Simulation summary

PBE+D3(BJ) run on GaSb finished: bulk modulus = 51 GPa; vs measured: bulk modulus = 57 GPa
PBEsol run on LuS₂Ta (#187) finished: volume = 20 Å³/atom
PBE run on C₂Mg (#139) finished: volume = 13 Å³/atom
PBEsol run on w-AsB finished: bulk modulus = 141 GPa; vs measured: AsB (cubic, F-43m): bulk modulus = 148 GPa
PBE run on CdPO3 (R3), +2.4% uniaxial strain along [0001] (remark: doubtful) finished: hole mass (harmonic mean over directions) = 5.629 m_e
PBE run on Ca₇Fe₄Pb₁₃ (#83) finished: net moment = 0.4 μB/atom
SevenNet-0 (machine-learned potential) run on O₆Pb₂ScTa (#38) finished: lowest optical phonon at the zone centre (negative if imaginary) = 42.67 cm⁻¹
rSCAN run on N₃NbTi₂ (#164), +1.2% isotropic strain within the (0001) plane finished: density of states within about 0.2 eV of the Fermi level = 0.474 states/eV per atom